First-principles data

crystal	space group	case	measured	theory	remark	result
wurtzite MgTe	-	-	formation enthalpy = -208 kJ/mol (wurtzite (B4), 298 K)	revTPSS	-	heat of formation -0.9 eV/atom
pseudo-hollandite TlCr5Se8	-	-	-	r²SCAN	-	heat of formation -0.8 eV/atom
YNi2B2C	I4/mmm	-	-	vdW-DF-cx	-	heat of formation -0.6 eV/atom
Cs3Bi2Br9	P-3m1	-	a = 7.967, c = 9.842 Å (layered vacancy-ordered perovskite, 300 K, powder XRD)	GGA-PBEsol	-	length of lattice vector a 7.916 Å; length of lattice vector c 9.814 Å
Cs3Bi2I6Cl3	P-3m1	on the r2SCAN+rVV10 structure	optical gap = 2.07 eV	r2SCAN0	-	calculated bandgap 3.5 eV
Tl6SeI4	P4/mnc	-	a = 9.18, c = 9.68 Å	GGA-PBEsol	-	length of lattice vector a 9.047 Å; length of lattice vector c 9.617 Å
cesium silver bismuth bromide (Cs2AgBiBr6)	Fm-3m	-	Young's modulus = 22.6 GPa, C11 = 44.5 GPa (by inelastic x-ray scattering, on a single crystal), C12 = 19.4 GPa (single crystal, 293 K, Brillouin light scattering)	BEEF-vdW	-	isotropic modulus of rigidity 7.13 GPa; E_iso 19.0 GPa; effective isotropic Poisson ratio 0.330; C11 28.2 GPa; C12 13.7 GPa; C13 13.7 GPa
marcasite FeTe2	Pnnm	-	a = 5.29, b = 6.27, c = 3.86 Å (on the paper's own axes)	PBE+U	-	length of lattice vector a 5.657 Å; b 6.856 Å; length of lattice vector c 4.234 Å
fluorite-type LuH2	-	-	volume = 10.62 Å³/atom (diffraction)	r2SCAN+D3	-	volume per atom 10 Å3/atom
Ti-Au compound TiAu2	I4/mmm	-	a = 3.43, c = 8.538 Å (diffraction)	DFT-LDA	-	length of lattice vector a 3.387 Å; length of lattice vector c 8.372 Å
antifluorite Mg2Si	-	-	C44 = 46.4 GPa (single crystal, 298 K, adiabatic)	GGA-PBEsol	-	C33 119 GPa; C44 46.5 GPa; C66 46.5 GPa
wolframite-type MgWO4	P2/c	-	highest zone-centre phonon = 916.8 cm⁻¹ (wolframite, highest Raman-active mode (Ag); infrared modes not listed, Raman spectroscopy)	PET-MAD, harmonic, on a structure that the potential relaxed and DFT didn't	without LO-TO splitting	highest phonon wavenumber at q = 0 (without LO–TO splitting) 883 1/cm